DFT results

SevenNet-0 (machine-learned potential) gives MnP-type chromium monoarsenide a volume of 16 Å³ per atom. Measurements on it find a volume of 15.57 Å³/atom (diffraction).